Calculated properties

crystal  space group  experiment  functional  result
rhombohedral Mg2Ti3CN4  R-3m  -  r2SCAN meta-GGA  highest zone-centre line's slope with pressure 3.39 cm⁻¹ per GPa; highest zone-centre line's Grüneisen parameter 1.02; highest Raman-active line's slope with pressure 3.46 cm⁻¹ per GPa; least Grüneisen parameter of a zone-centre line above 50 cm⁻¹ 1.01; bulk modulus under hydrostatic pressure 224 GPa; highest vibration at Γ, without the longitudinal shift 745 cm⁻¹
trigonal Ni2H3  P-3m1  -  r2SCAN meta-GGA  highest zone-centre line's slope with pressure 6.52 cm⁻¹ per GPa; highest zone-centre line's Grüneisen parameter 1.05; highest Raman-active line's slope with pressure 6.52 cm⁻¹ per GPa; least Grüneisen parameter of a zone-centre line above 50 cm⁻¹ 1.05; bulk modulus under hydrostatic pressure 187 GPa; highest vibration at Γ, without the longitudinal shift 1161 cm⁻¹
monoclinic CdGe(PO4)2  C2/m  -  r2SCAN meta-GGA  highest zone-centre line's slope with pressure 5.32 cm⁻¹ per GPa; highest zone-centre line's Grüneisen parameter 0.33; highest Raman-active line's slope with pressure 5.32 cm⁻¹ per GPa; least Grüneisen parameter of a zone-centre line above 50 cm⁻¹ 0.05; bulk modulus under hydrostatic pressure 75 GPa; highest vibration at Γ, without the longitudinal shift 1204 cm⁻¹
tetragonal GeSiO4  I-4  -  r2SCAN meta-GGA  highest zone-centre line's slope with pressure -8.61 cm⁻¹ per GPa; highest zone-centre line's Grüneisen parameter -0.23; highest Raman-active line's slope with pressure -8.61 cm⁻¹ per GPa; least Grüneisen parameter of a zone-centre line above 50 cm⁻¹ -0.23; bulk modulus under hydrostatic pressure 27 GPa
VSi2  Fddd  -  r2SCAN meta-GGA  highest zone-centre line's slope with pressure 3.51 cm⁻¹ per GPa; highest zone-centre line's Grüneisen parameter 1.31; highest Raman-active line's slope with pressure 3.51 cm⁻¹ per GPa; least Grüneisen parameter of a zone-centre line above 50 cm⁻¹ 0.86; bulk modulus under hydrostatic pressure 180 GPa; highest vibration at Γ, without the longitudinal shift 482 cm⁻¹
Li2Be2AsP  P4/nmm  -  r2SCAN meta-GGA  highest zone-centre line's slope with pressure 6.97 cm⁻¹ per GPa; highest zone-centre line's Grüneisen parameter 0.67; highest Raman-active line's slope with pressure 9.62 cm⁻¹ per GPa; least Grüneisen parameter of a zone-centre line above 50 cm⁻¹ 0.62; bulk modulus under hydrostatic pressure 60 GPa; highest vibration at Γ, without the longitudinal shift 620 cm⁻¹
monoclinic GeSi2O6  C2  -  r2SCAN meta-GGA  highest zone-centre line's slope with pressure -3.63 cm⁻¹ per GPa; highest zone-centre line's Grüneisen parameter -0.13; highest Raman-active line's slope with pressure -3.63 cm⁻¹ per GPa; least Grüneisen parameter of a zone-centre line above 50 cm⁻¹ -0.20; bulk modulus under hydrostatic pressure 41 GPa; highest vibration at Γ, without the longitudinal shift 1120 cm⁻¹
rhombohedral YbMg4S5  R-3m  -  r2SCAN meta-GGA  highest zone-centre line's slope with pressure 5.30 cm⁻¹ per GPa; highest zone-centre line's Grüneisen parameter 1.05; highest Raman-active line's slope with pressure 5.30 cm⁻¹ per GPa; least Grüneisen parameter of a zone-centre line above 50 cm⁻¹ 0.97; bulk modulus under hydrostatic pressure 76 GPa; highest vibration at Γ, without the longitudinal shift 386 cm⁻¹
Ra2IF3  P-3m1  -  r2SCAN meta-GGA  highest zone-centre line's slope with pressure 8.80 cm⁻¹ per GPa; highest zone-centre line's Grüneisen parameter 1.25; highest Raman-active line's slope with pressure 9.79 cm⁻¹ per GPa; least Grüneisen parameter of a zone-centre line above 50 cm⁻¹ -0.10; bulk modulus under hydrostatic pressure 38 GPa; highest vibration at Γ, without the longitudinal shift 265 cm⁻¹
orthorhombic ruthenium ditelluride  -  RuTe2 (Pa-3): highest zone-centre phonon = 247 cm⁻¹ (single crystal, 80 K, far-infrared reflectance peak)  r2SCAN meta-GGA  highest zone-centre line's slope with pressure 3.63 cm⁻¹ per GPa; highest zone-centre line's Grüneisen parameter 1.77; highest Raman-active line's slope with pressure 3.03 cm⁻¹ per GPa; least Grüneisen parameter of a zone-centre line above 50 cm⁻¹ 0.38; bulk modulus under hydrostatic pressure 115 GPa; highest vibration at Γ, without the longitudinal shift 235 cm⁻¹
cubic LiAlSi  F-43m  -  r2SCAN meta-GGA  highest zone-centre line's slope with pressure 7.60 cm⁻¹ per GPa; highest zone-centre line's Grüneisen parameter 1.36; highest Raman-active line's slope with pressure 7.60 cm⁻¹ per GPa; least Grüneisen parameter of a zone-centre line above 50 cm⁻¹ 1.31; bulk modulus under hydrostatic pressure 67 GPa
hexagonal CaCu2Cd3  P6/mmm  -  r2SCAN meta-GGA  highest zone-centre line's slope with pressure 6.44 cm⁻¹ per GPa; highest zone-centre line's Grüneisen parameter 2.10; highest Raman-active line's slope with pressure 3.53 cm⁻¹ per GPa; least Grüneisen parameter of a zone-centre line above 50 cm⁻¹ 1.29; bulk modulus under hydrostatic pressure 68 GPa